Simulation summary

compound, space group, case, theory, result, measured
Co-Ni-Cu compound CoNiCu2, Cmmm, -, MACE-MPA-0 (machine-learned potential), lowest q = 0 optical phonon frequency ν_opt (minus sign if imaginary) 93.91 cm^-1, -
Ti4IrPd3, P4/mmm, -, MACE-MPA-0 (machine-learned potential), lowest q = 0 optical phonon frequency ν_opt (minus sign if imaginary) -87.75 cm^-1, -
calcium lead titanium oxide CaPbTi2O6, I4mm, -, MACE-MPA-0 (machine-learned potential), lowest q = 0 optical phonon frequency ν_opt (minus sign if imaginary) -50.25 cm^-1, -
Ba2H3NO6, P-62m, -, DFT (PBEsol), lowest q = 0 optical phonon frequency ν_opt (minus sign if imaginary) -47.36 cm^-1; ε∞ (isotropic average) 2.979; orientationally averaged refractive index in the long-wavelength limit 1.726; signed birefringence (nε − nω) -0.052, "size of the birefringence 0.08 (at 589.6 nm, retardation in a polarizing microscope)"
In2AlAsSb2, P3m1, +2% biaxial strain in the (0001) plane, DFT-LDA, lowest q = 0 optical phonon frequency ν_opt (minus sign if imaginary) 36.37 cm^-1, -
InGa2AlSb4, Pmm2, -, r2SCAN meta-GGA, lowest q = 0 optical phonon frequency ν_opt (minus sign if imaginary) 43.27 cm^-1, -
molybdenum disulfide, -, "2D sheet, +4.5% biaxial strain in its plane", non-SCC DFTB+LJ (tight binding), lowest q = 0 optical phonon frequency ν_opt (minus sign if imaginary) 473.0 cm^-1, -
lithium silver chloride LiAgCl2, R-3m, -, PBE+D3, lowest q = 0 optical phonon frequency ν_opt (minus sign if imaginary) 49.27 cm^-1, -